{"compound": "Au1 H6 Li1 Rb2", "space_group": "I4/mmm, tetragonal", "system": "uniaxial [100] strain of +1%, laterally clamped", "method": "r²SCAN", "remark": "doubtful: two programs disagree under PBEsol", "electron effective mass m* [mₑ]": 0.97}
{"compound": "Mo2 Se2 Ta1 Te4", "space_group": "P3m1, trigonal", "method": "BEEF-vdW", "calculated bandgap energy [eV]": 0.00}
{"compound": "Au1 Cu1 In2 Si4", "space_group": "P3m1, trigonal", "method": "PET-MAD-S 1.6 (machine-learned potential)", "lowest Γ-point phonon frequency excluding acoustic modes (imaginary reported as negative) [1/cm]": 29.84}
{"compound": "Rb2TeCl4I2", "space_group": "I4/m", "method": "GGA-PBEsol", "θD from the mean sound velocity [K]": 109.5}
{"compound": "FeAl", "space_group": "Pm-3m", "system": "+1% uniaxial strain along [110]", "measured": "unstrained FeAl (Pm-3m): ordered moment = 0 μB (for Fe)", "method": "LDA", "electronic density of states near the Fermi level (within about 0.2 eV) [states/eV per atom]": 1.150, "⟨vF⟩ [10⁵ m/s]": 3.090, "spin polarization ratio near the Fermi energy [%]": -64.71, "maximum atom-resolved spin moment [μB]": 0.654}
{"compound": "As1 C2 Ga1 Mn4", "space_group": "P-6m2, hexagonal", "system": "at 1.5 GPa", "method": "r²SCAN", "unit cell dimension a [Å]": 2.976, "lattice parameter c [Å]": 11.81, "D_calc [g cm⁻³]": 7.120, "average nearest-neighbor distance ⟨dNN⟩ [Å]": 2.144, "minimum distance from C to its nearest neighbors [Å]": 1.989, "d_max from C to its first coordination shell [Å]": 2.018}
{"compound": "C1 Na1 O5 Pu1", "space_group": "P63/mmc, hexagonal", "system": "+2.4% (11-20) biaxial strain", "method": "GGA-PBEsol", "remark": "doubtful", "electron effective mass m* [mₑ]": 4.81}
{"compound": "Co4 Sb3 Sn1 Zr8", "space_group": "Cm, monoclinic", "method": "r²SCAN", "formation energy per atom [eV per atom]": -0.53}
{"compound": "As1 La2 N1", "space_group": "P4/mmm, tetragonal", "method": "MACE-MPA-0 (machine-learned potential)", "elastic stiffness c44 [GPa]": 38.65, "Poisson's ratio (Hill)": 0.236, "vL (polycrystal) [km/s]": 4.758, "polycrystalline transverse sound velocity [km/s]": 2.796, "θD from the mean sound velocity [K]": 317.9}
{"compound": "C3 Ge1 Si8", "space_group": "P3m1, trigonal", "method": "GGA-PBEsol", "electronic density of states near the Fermi level (within about 0.4 eV) [states/eV per atom]": 0.229}
{"compound": "RuMo5Cu2", "space_group": "P-6m2", "method": "PET-OMat-S (machine-learned potential)", "remark": "without LO-TO splitting", "ω_max(Γ) [1/cm]": 246}
{"compound": "Ba2 Cu1 Pt1 Sb2", "space_group": "P-6m2, hexagonal", "method": "LDA", "remark": "doubtful: it includes the strain energy of another functional's geometry", "formation energy per atom [eV per atom]": -0.82}
{"compound": "Mg4Sn2STe5", "space_group": "P3m1", "method": "GGA-PBEsol", "remark": "without LO-TO splitting", "ω_max(Γ) [1/cm]": 269}
{"compound": "ordered TiP0.5Sb0.5", "space_group": "P63/mmc, hexagonal", "method": "PBEsol+DMFT", "largest long-lived d-shell local moment in the paramagnetic state [μB]": 0.094, "largest instantaneous d-shell magnetic moment [μB]": 1.629, "quasiparticle mass enhancement 1/Z": 1.170}
{"compound": "L12 Fe3Pt", "system": "+3% strain applied along the [110] axis", "measured": "unstrained Fe3Pt (Cu3Au type, Pm-3m): saturation moment per atom = 2.24 μB (0 K, ordered state)", "method": "optB88-vdW", "magnetization M [Bohr magnetons per atom]": 2.13}
{"compound": "B4 Co1 Cr6 Fe1", "space_group": "Amm2, orthorhombic", "system": "-1.6% (001) biaxial strain", "method": "N12", "electronic density of states near the Fermi level (within about 0.4 eV) [states/eV per atom]": 0.801}